Formula	Symmetry	System	Method	Remark	Highest zone-center phonon [cm⁻¹]	experiment
InNbO$_{4}$	F$\bar{4}$3m	on the lattice of YNbO4	WC	without LO-TO splitting	895	unstrained InNbO4 (P2/c): highest zone-centre phonon 817 cm⁻¹ (powder, Raman spectroscopy)
Ni$_{8}$Al$_{3}$B	P422	-	MACE-MPA-0 (machine-learned potential)	without LO-TO splitting	518	-
BaNi$_{3}$	R$\bar{3}$m	-2% uniaxial strain along [0001]	PET-OMat-S (machine-learned potential)	without LO-TO splitting	253	-
Sr$_{4}$Sb$_{2}$O	I4mm	-	PBEsol+D3	doubtful; without LO-TO splitting	332	-
PdNi$_{8}$	I4/mmm	-	r2SCAN meta-GGA	without LO-TO splitting	278	-
In2AlP3	Imm2	-	GGA-PBEsol	without LO-TO splitting	418	-
Ta$_{4}$Mo$_{3}$	I4/mmm	-	MACE-MPA-0 (machine-learned potential)	without LO-TO splitting	224	-
FrCsAgGaCl$_{6}$	F$\bar{4}$3m	on the lattice of FrCsAgInCl6	r2SCAN meta-GGA	without LO-TO splitting	257	-
PbGe$_{4}$SSe$_{4}$	R3m	-	PET-OMat-S (machine-learned potential)	without LO-TO splitting	236	-
CsBrF6	R-3m	-	r2SCAN meta-GGA	without LO-TO splitting	560	CsBrF6 (R-3): highest zone-centre phonon 562 cm⁻¹ (powder, Raman)
TaZnGaSi	I-4m2	-	HISS	without LO-TO splitting	335	-
MgLaCo$_{2}$P$_{2}$	P$\bar{3}$m1	-	SevenNet-l3i5 (machine-learned potential)	without LO-TO splitting	345	-
YNiC$_{2}$	Amm2	-	GGA-PBEsol	without LO-TO splitting	1358	-
PdSe2Br6	P-1	at 4 GPa	rev-vdW-DF2	without LO-TO splitting	270	-
wakefieldite (YVO$_{4}$)	-	+4.5% shear strain between [001] and [100]	r2SCAN meta-GGA	without LO-TO splitting	918	unstrained YVO4 (I41/amd): highest zone-centre phonon 891 cm⁻¹ (powder, FT-Raman)
Zn$_{2}$Sb	P6$_{3}$/mmc	-	MACE-MPA-0 (machine-learned potential)	without LO-TO splitting	150	-
CO$_{2}$	R$\bar{3}$m	at 1.5 GPa	rVV10	without LO-TO splitting	2250	CO2 (alpha-CO2 (cubic), Pa-3): highest zone-centre phonon 2344 cm⁻¹ (film, 65 K, infrared transmission spectroscopy)
CaTlSeCl	R3m	on the lattice of CaTlSeBr	DFT-LDA	without LO-TO splitting	226	-
B$_{5}$N$_{3}$PAs	Imm2	+0.75% shear strain between [001] and [100]	r2SCAN meta-GGA	without LO-TO splitting	1039	-
SnGeSi$_{6}$	Pmm2	at 3 GPa	GFN1-xTB (tight binding)	without LO-TO splitting	492	-
Li$_{2}$BaSiS$_{4}$	I$\bar{4}$2m	-	GGA-PBEsol	without LO-TO splitting	504	-
Ga$_{4}$P$_{3}$As	R$\bar{3}$m	-	HSE06 hybrid DFT	without LO-TO splitting	260	-
La$_{2}$AlTe	Cmcm	-	HSE06 hybrid DFT	without LO-TO splitting	278	-
Mg$_{2}$STe	I$\bar{4}$2d	-	GGA-PBEsol	without LO-TO splitting	332	-
V$_{2}$NiPd$_{5}$	I4/mmm	-	r2SCAN meta-GGA	doubtful; without LO-TO splitting	257	-
Ba$_{2}$LaTaO$_{6}$	R$\bar{3}$	+0.8% uniaxial strain along [1-100]	r2SCAN meta-GGA	without LO-TO splitting	782	-
Cu2InO4	I41/a	-	GGA-PBEsol	doubtful; without LO-TO splitting	640	-
TiSiC$_{2}$	P$\bar{4}$m2	at 15 GPa	r2SCAN meta-GGA	without LO-TO splitting	834	-
RuPdNi$_{2}$	P4/mmm	on the lattice of MnPdNi2	PET-OMat-S (machine-learned potential)	without LO-TO splitting	244	-
Ta$_{2}$MoLi	P4/mmm	-	HSE06 hybrid DFT	without LO-TO splitting	485	-
Al3As2Sb	P3m1	+1% biaxial strain in the (0001) plane	GGA-PBEsol	without LO-TO splitting	363	-
AlBP$_{2}$	R3m	at 6 GPa	r2SCAN meta-GGA	without LO-TO splitting	741	-